DFT results

* Pd2GaS3 (Cm, monoclinic): MACE-MPA-0 (machine-learned potential) energy of formation -0.40 eV/atom
* Sn3Pb3S2Te4 (Pm, monoclinic), -0.5% axial strain in the [100] direction: HSE06 theoretical band gap 0.34 eV
* Mo6SnPb (P4/mmm, tetragonal): LDA (remark: doubtful: it includes the strain energy of another functional's geometry) energy of formation 0.44 eV/atom
* C40 VSi2 (P6222), +0.5% biaxial strain in the (11-20) plane: r2SCAN density of states within about 0.2 eV of the Fermi level 0.552 states/eV per atom, energy relative to the unstrained cell 0.940 meV/atom, mean in-plane stress, positive in tension 2.401 GPa
* Co2Ag2Cu3 (R3m), at 9 GPa: r2SCAN density of states within about 0.2 eV of the Fermi level 0.443 states/eV per atom, spin polarisation near the Fermi level -39.84 %, largest spin moment on one atom 1.944 μB
* Rb4CsI5 (Immm, orthorhombic): r2SCAN bulk modulus 11 GPa
* Pb2HgO2Cl2 (C2/m): HSE06 theoretical smallest direct gap 3.742 eV
* Y2Ni4AlGe3 (P-4m2, tetragonal), +1.5% axial strain in the [100] direction: HSE06 volume 15.9 Å³/atom
* BaOsF6 (R-3m), at 5 GPa: HSE06 theoretical band gap 2.15 eV
* Fe3Ge (Fm-3m), -1% biaxial strain in the (110) plane: PBEsol volume 11.0 Å³/atom; vs experiment: unstrained Fe3Ge (P63/mmc): volume = 12.21 Å³/atom (diffraction)
* carbon ditelluride (P42/mnm, tetragonal): evGW0@r2SCAN theoretical smallest direct gap 3.007 eV
* PtAuS2 (P2/m, monoclinic): r2SCAN density of states within about 0.2 eV of the Fermi level 0.207 states/eV per atom
* vacancy-ordered double perovskite Rb2SeBr6, -2.4% axial strain in the [111] direction: SevenNet-l3i5 (machine-learned potential) energy relative to the unstrained cell 0.926 meV/atom, uniaxial stress, positive in tension -0.350 GPa
* La2Zn5Al3 (P-4m2), at 3 GPa: HISS+SOC (remark: doubtful) density of states within about 0.2 eV of the Fermi level 0.298 states/eV per atom
* Mg2PAs3 (Cmc21): PBEsol volume 24.3 Å³/atom
* NaBrF6 (R-3m): AM05 (remark: without LO-TO splitting) top optical phonon 547 cm-1